1. cadmium chloride [P$\bar{4}$m2, No. 115], sheet, 2 layers: PET-OMAD-S+D3(BJ) (machine-learned potential) cleavage energy 0.3 J/m^2
2. tin antimonide (100) surface [I$\bar{4}$m2, No. 119], 11.9 Å film: PBEsol average nearest-neighbor distance 2.934 Å, vertical distance between the film's topmost and bottommost nuclei 9.500 Å, shortest interatomic distance 2.915 Å
3. ordered AlP$_{0.5}$As$_{0.5}$ (11$\bar{2}$0) surface [R3m, No. 160], 7.9 Å film: r²SCAN computed E$_{gap}$ 1.6 eV
4. KO$_{3}$Cl phase II (11$\bar{2}$0) surface, 14.3 Å film: HSE06@PBE computed E$_{gap}$ 6.7 eV [expt.: bulk KO3Cl (P21/m): band gap = 8.0 eV (reflection and photoemission yield spectra)]
5. Li4NCl [R-3m]: PET-MAD-S 1.6 (machine-learned potential) enthalpy of formation -1.0 eV per atom
6. cubic Mo$_{4}$GaS$_{8}$ (001) surface, 9.7 Å film: PBEsol total magnetic moment per atom 0.0 μB per atom
7. half-Heusler HfNiSi (110) surface, 4.0 Å film: rev-vdW-DF2 EA 3.9 eV
8. B8 Hf1 Mo1 Zr2 [Pmmm, No. 47], neutral Mo$_{\mathrm{Zr}}$ defect (site 1 of 2), 24-atom cell: TPSS density of electronic states g(E) within roughly 0.4 eV on either side of the Fermi level 0.314 states/eV per atom
9. germanium (111) surface, 10.0 Å film, hydrogen-capped: HSE06 computed E$_{gap}$ 1.0 eV
10. C2 Nb1 Si1 [P6$_{3}$mc, No. 186], Ta$_{\mathrm{Nb}}$ defect, 1 in 8: LDA density of electronic states g(E) within roughly 0.4 eV on either side of the Fermi level 0.381 states/eV per atom
11. C1 Hf1 N2 Ti2 (010) surface [Imm2, No. 44], 6.5 Å film: r²SCAN surface formation energy 1.7 J/m^2
12. NaAg3Li4S4 [P-43m]: PET-OMAD-S (machine-learned potential) atomic volume 18 Å^3/atom
13. calcium chloride (111) surface [Fm$\bar{3}$m, No. 225], 3.8 Å film: SCAN EA 2.1 eV
14. ordered Cd$_{0.25}$Zn$_{0.75}$Se$_{0.25}$S$_{0.5}$Te$_{0.25}$ [Pmm2, No. 25]: HSE06@PBE computed E$_{gap}$ 1.6 eV
15. Al1 As3 Ga2 (100) surface [Imm2, No. 44], 10.1 Å film: rev-vdW-DF2 ionization potential 5.2 eV
16. MgCdZnO3 [P3m1]: SevenNet-l3i5 (machine-learned potential) enthalpy of formation -1.6 eV per atom